- La₅Ga₂Bi in I4/mcm: r²SCAN volume 32 Å³ per atom
- Rh2MoO6 in P42/mnm: r²SCAN volume 11 Å³ per atom [measured: volume = 10.68 Å³/atom (diffraction)]
- Cu₂HfIn in Fm3̄m: r²SCAN volume 16 Å³ per atom
- Ca₂SF₂ in P3̄m1: r²SCAN+rVV10 volume 17 Å³ per atom
- Zn₂Sn₂Sb₃N in C2: r²SCAN volume 26 Å³ per atom
- Hf2NiGa3 in Cm: r²SCAN volume 16 Å³ per atom
- Sr₃Ga₂O₆ in I4/mmm: r²SCAN volume 14 Å³ per atom
- zircon-type ScVO4 in I41/amd: r²SCAN volume 12 Å³ per atom [measured: volume = 11.72 Å³/atom (diffraction)]